Within LDA, a 2D sheet of SnSe (biaxially strained in plane by +2.4%) is found to have an electron affinity (EA) of 3.87 eV.
When unstrained Sb2WO6 (P-1) is measured, the volume is 14.04 Å³/atom (295 K, diffraction). Within GGA-PBEsol, Sb2WO6 (space group Aea2) ((010) biaxial strain, ε = -2%) is found to have an atomic volume of 13.4 Å³ per atom.
HfTa2 (space group Fd-3m) was studied in WC, where its DOS near E_F (about ±0.2 eV) equals 2.083 states/eV per atom.
As measured, unstrained ZrW2 (Fd-3m) has a volume of 18.36 Å³/atom (diffraction). Within PW91, ZrW2 (space group Fd-3m) ((001) biaxial strain, ε = -1.2%) is found to have an atomic volume of 18.5 Å³ per atom.